When SnO2 [P42/mnm] (on the lattice of WO2) is calculated with HSEsol, the theoretical smallest valence-to-conduction band gap at the same k-point is 3.421 eV. When unstrained SnO2 (P42/mnm) is measured, the band gap is 3.6 eV (300 K, optical). We ran PBE+D3(BJ) on PtSTe [No. 10] (Pm ordered phase, 67% dissimilar pairs) and found that its DOS within ~0.4 eV of EF is 0.313 states/eV per atom and its energy relative to the ordered P21/m structure is -6.640 meV atom⁻¹. We ran PBE on a 2D sheet of LuYCl6 (ε_biax = +0.75% in plane) and found that its theoretical smallest valence-to-conduction band gap at the same k-point is 5.238 eV. When 3C-SiC (+1.2% [001]/[110] shear strain) is calculated with PBE, the orientationally averaged effective hole mass (harmonic average) is 0.487 mₑ, the strain energy is 1.180 meV atom⁻¹ and the shear stress σs is 2.852 GPa. When unstrained SiC (3C, F-43m) is measured, the hole mass is 0.45 m_e. We ran PBEsol on AlIn4BN6 [No. 156] (remark: doubtful: the gap is so narrow that the bands may be crossed or inverted) and found that its theoretical Eg is 0.1 eV. We ran Tersoff (force field) on wurtzite GaN [P63mc] (+3% biaxial strain in the (11-20) plane) and found that its strain energy is 22.76 meV atom⁻¹ and its mean in-plane stress (negative in compression) is 10.39 GPa. We ran PBE on GeSiCSn [Cm] (+3% biaxial strain in the (001) plane) and found that its theoretical Eg is 0.0 eV. When NaCsH2O2 [No. 6] is calculated with HSE06@PBE, the theoretical Eg is 4.2 eV. When Ta2S5 [No. 139] is calculated with PBE, the E_form is -0.5 eV atom⁻¹. We ran PBE on ReO3-type WO3 ((001) biaxial strain, ε = +0.5%) (remark: doubtful) and found that its electron effective mass is 0.24 mₑ. Measurements on unstrained WO3 (P21/c) find an electron mass of 0.9 m_e (298 K, approximate value). When SnC [No. 186] ((0001)-plane biaxial strain: +3%, cell clamped out of plane) is calculated with r2SCAN, the electron effective mass is 0.06 mₑ. We ran LDA on ZnMn6GeC2 [No. 123] (ε_[001] = +1%, uniaxial) and found that its volume per atom is 10 Å³/atom.